- rhombohedral La2RuBiO6 in #146, at 10 GPa: SCAN DOS within ~0.2 eV of EF 0.319 states/eV per atom, spin polarization near the Fermi level -99.98 %, highest spin magnetic moment among all atomic sites 0.783 Bohr magnetons
- trigonal PdCo in #156, +1.5% uniaxial strain along [1-100]: DFT (PBEsol) DOS within ~0.2 eV of EF 0.944 states/eV per atom, spin polarization near the Fermi level -67.78 %, highest spin magnetic moment among all atomic sites 1.944 Bohr magnetons, energy difference ΔE with respect to the unstrained lattice 2.187 meV atom⁻¹, applied uniaxial stress (σ > 0 for tension) 3.619 GPa [experiment: unstrained PdCo (alloy, Fm-3m): ordered moment 2 μB (for Co, neutron diffuse scattering)]